DFT results

Ga2InN3 (I-4m2), under biaxial strain of +2% in the (001) plane, other dimensions fixed
functional: GW (G0W0 from PBE)
calculated E_g^dir: 1.166 eV

beta-tellurium trioxide, -4.5% biaxial strain parallel to (0001)
functional: SevenNet-0 (machine-learned potential)
energy relative to the unstrained structure: 18.86 meV/atom
mean in-plane normal stress in the tension-positive convention: -6.413 GPa

Al3AsSb2 (Imm2), on the lattice of Ga3AsSb2
functional: PBE
softest optical mode frequency at q = 0 (negative if unstable): 66.05 cm⁻¹

MoWTaTi (Cmm2), +1.6% biaxial strain parallel to (010)
functional: WC
near-Fermi-level density of states (DOS, window half-width ≈ 0.2 eV): 1.105 states/eV per atom
energy relative to the unstrained structure: 6.897 meV/atom
mean in-plane normal stress in the tension-positive convention: 4.446 GPa

omega-zirconium
functional: PET-OMat-S (machine-learned potential)
softest optical mode frequency at q = 0 (negative if unstable): 84.52 cm⁻¹

ordered Mg0.5Zn0.5O (P-4m2), +0.75% biaxial strain parallel to (001)
functional: rigid-ion Morse (force field)
cell volume per atom: 11.9 Å3/atom

elpasolite CLLC, 2 GPa
functional: PBE
softest optical mode frequency at q = 0 (negative if unstable): 19.36 cm⁻¹
average ε_∞: 3.006

InSe (indium monoselenide), 2D form
functional: PBEsol
electron affinity: 4.32 eV

MoRuN2 (P3m1)
functional: PBE
density: 9.078 g cm⁻³
mean NN distance: 2.090 Å
lattice parameter along the a axis: 2.903 Å
c: 11.28 Å
average Ru-site bond length (6 nearest neighbors): 2.244 Å

cubic barium stannate, uniaxially strained by -0.5% along [111]
functional: PBEsol
lattice parameter along the a axis: 4.124 Å
density: 7.196 g cm⁻³
mean NN distance: 2.232 Å
shortest Ba–neighbor distance in the first coordination shell: 2.910 Å
longest Ba bond length in the first coordination shell: 2.922 Å
mean strain normal to the load axis: 0.120 %
lab value: unstrained BaSnO3 (cubic, Pm-3m): a = 4.117 Å; unstrained BaSnO3 (perovskite type, Pm-3m): density 7.232 g/cm³ (X-ray cell volume)

Ta4C (Pm-3m)
functional: PBE
ΔH_f: -0.17 eV/atom

Mo3TaS5Te3 (Pm), uniaxially strained by +0.8% along [100]
functional: PBE+D3(BJ)
cell volume per atom: 20.1 Å3/atom

GeS2 (germanium disulfide) (P4_2/nmc)
functional: PBE+D3(BJ)
remark: doubtful
low-frequency dielectric constant: 9.5

Li2GaAlO4 (C2221), -1% biaxial strain in the (001) plane
functional: PBE
calculated energy band gap: 3.89 eV

NbVC2 (R-3m)
functional: PBEsol
ΔH_f: -0.53 eV/atom

Hf2VCN2 (P-3m1)
functional: r²SCAN
remark: doubtful
ΔH_f: -1.43 eV/atom

In2AgLiSe4 (I-4)
functional: PBEsol
calculated energy band gap: 0.76 eV

GaIn3Se2S2 (R3m), -1.5% biaxial strain parallel to (0001)
functional: LDA
CBM effective mass: 0.11 mₑ

Zr2GeSiO8 (Imm2)
functional: PBE
cell volume per atom: 11.0 Å3/atom

WN (tungsten mononitride) (P6_3mc), +4.5% biaxial strain parallel to (0001)
functional: PBEsol
strain along the (0001) plane normal: -3.476 %

PdPt6Li (P4/mmm), uniaxially strained by -1% along [001]
functional: PBE
near-Fermi-level density of states (DOS, window half-width ≈ 0.2 eV): 1.071 states/eV per atom
energy relative to the unstrained structure: 0.703 meV/atom
σ_uniaxial (tensile > 0): -1.476 GPa

V2O5 (Cm), on the lattice of Ta2O5
functional: PBE
remark: doubtful
CBM effective mass: 4.12 mₑ

Si4CGe3 (Amm2), uniaxially strained by -0.5% along [010]
functional: LDA
calculated energy band gap: 0.00 eV

Cd2Rh (P4/mmm)
functional: MACE-MPA-0 (machine-learned potential)
elastic stiffness coefficient c44: 45.28 GPa
isotropic Poisson ratio (VRH): 0.288
aggregate compressional wave velocity V_P: 3.735 km/s
transverse wave speed c_T in a polycrystalline solid: 2.038 km/s
Θ_D (elastic): 241.8 K

Al7As4Sb3 (R3m), -4.5% biaxial strain in the (0001) plane
functional: PBE
energy relative to the unstrained structure: 46.35 meV/atom
mean in-plane normal stress in the tension-positive convention: -6.642 GPa

Co8Ti6Be15 (Fm-3m)
functional: PBE
cell volume per atom: 10.3 Å3/atom

HfZr2TiO8 (P2), +1.5% shear strain between [010] and [001]
functional: PBEsol+U
CBM effective mass: 0.81 mₑ

4H-silicon carbide (P6_3mc), +1% biaxial strain parallel to (11-20)
functional: GW (G0W0 from PBE)
calculated energy band gap: 2.93 eV
lab value: unstrained SiC (4H, P63mc): band gap 3.2 eV (scanning tunnelling spectroscopy)

ordered CdSe0.5Te0.5 (P-4m2)
functional: Stillinger-Weber (force field)
G_H: 24.35 GPa
VRH Young's modulus: 62.37 GPa
energy relative to the P3m1 phase: -6.38 meV/atom
isotropic Poisson ratio (VRH): 0.281
aggregate compressional wave velocity V_P: 3.702 km/s
transverse wave speed c_T in a polycrystalline solid: 2.044 km/s

GeCrO3 (P-1)
functional: PBE+U
highest spin moment of any atom: 3.710 μ_B

VFeBa2O6 (Pmm2), uniaxially strained by -1.6% along [100]
functional: MACE-MPA-0 (machine-learned potential)
remark: doubtful: it relaxed to a cell whose proportions differ from the given one's by over 8%
energy relative to the unstrained structure: 1.578 meV/atom
σ_uniaxial (tensile > 0): -2.289 GPa

CdZn3S4 (P3m1), +1.5% biaxial strain in the (10-10) plane, other dimensions held
functional: PBEsol
calculated energy band gap: 1.24 eV
lab value: Cd0.25Zn0.75S (alloy, P63mc): band gap 3.2 eV (film, optical absorption)